Simulation summary

cubic perovskite strontium metasilicate | HSE | calculated E_g (direct) 5.531 eV
Sc2SSe2 in No. 71 | MS0 | calculated E_g (direct) 1.505 eV
Na3TeF in No. 221 | EV93 | calculated E_g (direct) 3.172 eV
Rb2LiScF6 in Fm-3m | GGA-PBEsol | calculated E_g (direct) 6.960 eV
MgHfN2 in No. 166 | HSE | calculated E_g (direct) 3.499 eV
Mg2CdZnO4 in No. 115 | HSE | calculated E_g (direct) 2.925 eV
Hg2SnGeP4 in No. 82 | r2SCANh | calculated E_g (direct) 0.698 eV
α-tin monosulfide, +1% uniaxial strain parallel to [001] | optB86b-vdW | calculated E_g (direct) 1.263 eV [observed: unstrained SnS (alpha-SnS, orthorhombic Pnma): smallest direct gap = 1.39 eV (single crystal, 27 K, spectroscopic ellipsometry)]
InAlO3 in R3m, -3.6% biaxial strain in the (11-20) plane | HSE | calculated E_g (direct) 4.385 eV
K2PtS2 in No. 71, +1% equibiaxial strain in (010) | GGA-PBEsol | calculated E_g (direct) 1.836 eV
HfO2 (hafnium oxide) in No. 137, 2.5 GPa | MVS | calculated E_g (direct) 5.672 eV [observed: HfO2 (monoclinic, P21/c) at ambient pressure: smallest direct gap = 5.61 eV (powder, 300 K, diffuse reflectance)]
Al2PSb in No. 160, +2.4% equibiaxial strain in (0001) | HSE | calculated E_g (direct) 0.943 eV
Li2SnO3 (lithium stannate) in No. 65, -1.2% uniaxial strain parallel to [100] | TASK | calculated E_g (direct) 4.638 eV
HgO (mercuric oxide) in No. 154, +4.5% equibiaxial strain in (11-20) | HSE12s | calculated E_g (direct) 3.005 eV
CuAgB2S2Se2 in No. 5, -1.6% equibiaxial strain in (010) | HISS | calculated E_g (direct) 3.309 eV
AlN in Fm-3m, +0.5% biaxial strain in the (001) plane | WC | calculated E_g (direct) 5.442 eV [observed: AlN (F-43m): smallest direct gap = 5.93 eV (film, spectroscopic ellipsometry)]